First-principles data

* ZrNi2Si2 in I4/mmm, -1.5% biaxial strain in the (110) plane: GAM atomic volume 12.8 A^3/atom; vs experiment: unstrained ZrNi2Si2 (I4/mmm): volume 13.61 Å³/atom (diffraction)
* CaAlGa<sub>3</sub> in I-4m2, No. 119: WC atomic volume 19.9 A^3/atom
* ordered Mg<sub>0.5</sub>Zn<sub>0.5</sub>O in P4/mmm, No. 123, under uniaxial strain of -3% in the [110] direction: BEEF-vdW atomic volume 9.9 A^3/atom
* HfZr<sub>2</sub>PbO<sub>8</sub> in I-42m, No. 121, 5 GPa: GGA-PBEsol atomic volume 11.2 A^3/atom
* MgZn<sub>2</sub>S<sub>3</sub> in P3m1, No. 156, 2 GPa: PET-OMAD-S (machine-learned potential) atomic volume 19.7 A^3/atom
* Ru<sub>2</sub>CuAl<sub>3</sub> in Cmmm, No. 65: r²SCAN+rVV10 atomic volume 13.0 A^3/atom
* Pb<sub>2</sub>SnS<sub>3</sub> in P2<sub>1</sub>/m, No. 11: LDA atomic volume 24.4 A^3/atom
* HP-clinoenstatite MgSiO<sub>3</sub>, -1.5% biaxial strain parallel to (001): GGA-PBEsol atomic volume 9.9 A^3/atom; vs experiment: unstrained MgSiO3 (Pbca): volume 10.42 Å³/atom (diffraction)
* Cs<sub>2</sub>SiP<sub>2</sub> in Ibam, No. 72: GGA-PBEsol atomic volume 32.0 A^3/atom; vs experiment: volume 32.66 Å³/atom (diffraction)
* rhombohedral LaGaO<sub>3</sub>, under uniaxial strain of -3% in the [0001] direction: r²SCAN atomic volume 11.6 A^3/atom; vs experiment: unstrained LaGaO3 (R-3c): volume 11.91 Å³/atom (diffraction)
* HfTe in P63mc: GGA-PBEsol atomic volume 26.4 A^3/atom
* CaAu3Al2 in P6/mmm: MS-PBEl atomic volume 19.4 A^3/atom
* antiperovskite Mn<sub>4</sub>N in Pm-3m, No. 221, 6 GPa: r²SCAN atomic volume 12.0 A^3/atom; vs experiment: Mn4N (Pm-3m) at ambient pressure: volume 11.57 Å³/atom (diffraction)
* MgAgSn2 in P4/mmm: r²SCAN atomic volume 22.5 A^3/atom
* Hg<sub>2</sub>Ge<sub>2</sub>P<sub>3</sub>Bi in C2, No. 5: HSEsol atomic volume 24.2 A^3/atom
* Ag<sub>2</sub>CdTiS<sub>2</sub>Se<sub>2</sub> in Fmm2, No. 42: LDA atomic volume 23.4 A^3/atom
* Cu4Sn in I4/m, +0.8% biaxial strain in the (001) plane: PET-MAD-S 1.6 (machine-learned potential) atomic volume 13.6 A^3/atom
* MgGeP<sub>2</sub> in I-42d, No. 122, under uniaxial strain of +0.8% in the [001] direction: r²SCAN+D3(BJ) atomic volume 21.8 A^3/atom
* Ba<sub>4</sub>Ge<sub>2</sub>SeS<sub>7</sub> in P1, No. 1: HISS atomic volume 28.3 A^3/atom
* wurtzite CdO: vdW-DF atomic volume 17.7 A^3/atom; vs experiment: CdO (Fm-3m): volume 12.95 Å³/atom (diffraction)
* Zr<sub>2</sub>CuGe in P4/mmm, No. 123: LDA atomic volume 16.9 A^3/atom
* W<sub>5</sub>Pt in Cmmm, No. 65: GGA-PBEsol atomic volume 15.6 A^3/atom
* BaAu<sub>2</sub>SiSe<sub>4</sub> in I222, No. 23: r²SCAN atomic volume 27.8 A^3/atom
* TiIrZnAl in F-43m, No. 216, under uniaxial strain of -1% in the [111] direction: PET-OMat-S (machine-learned potential) atomic volume 14.6 A^3/atom
* CdI2-type HfSe<sub>2</sub>: r²SCAN+D3(BJ) atomic volume 25.1 A^3/atom
* Pt<sub>3</sub>TeS<sub>2</sub>Se<sub>3</sub> in P3m1, No. 156: r²SCAN+D3(BJ) atomic volume 20.9 A^3/atom
* TaSb<sub>4</sub> in C2/c, No. 15: HISS atomic volume 27.4 A^3/atom
* Ti2Si3 in P63/mmc: LDA atomic volume 15.8 A^3/atom
* Cu<sub>2</sub>GaAlTe<sub>2</sub>Se<sub>2</sub> in C2, No. 5: MACE-MPA-0 (machine-learned potential) atomic volume 25.3 A^3/atom
* Y<sub>5</sub>Ge<sub>2</sub>O<sub>12</sub> in C2/m, No. 12: MACE-MPA-0 (machine-learned potential) atomic volume 13.3 A^3/atom
* CsCl-type RuSi: vdW-DF-cx atomic volume 12.5 A^3/atom
* TaTiNb<sub>4</sub>Si<sub>4</sub> in P4/m, No. 83, +1% biaxial strain parallel to (001): r²SCAN atomic volume 15.8 A^3/atom